## TaNbP₂ in Pmm2
GGA-PBE results
volume: 16.0 Å³/atom

## manganese nickel nitride in Pm3̄m
GGA-PBEsol results
mean distance to the nearest neighbour: 2.020 Å
lattice constant a: 3.732 Å
mean distance from the Ni site to its 12 nearest neighbours: 2.639 Å
observed: a = 3.881 Å (295 K, neutron powder diffraction)

## SbNbC₂ in R3m
LDA results
remark: without LO-TO splitting
highest zone-center phonon: 709 cm-1

## Nb₄S₃Se₅ in P3m1, -3% equibiaxial strain in (0001)
PBE+D3(BJ) results
lattice constant a: 3.276 Å
lattice constant c: 24.20 Å
density: 6.367 g/cm³
mean distance to the nearest neighbour: 2.509 Å
shortest distance from Nb to its first shell of neighbours: 2.445 Å
longest distance from Nb to its first shell of neighbours: 2.582 Å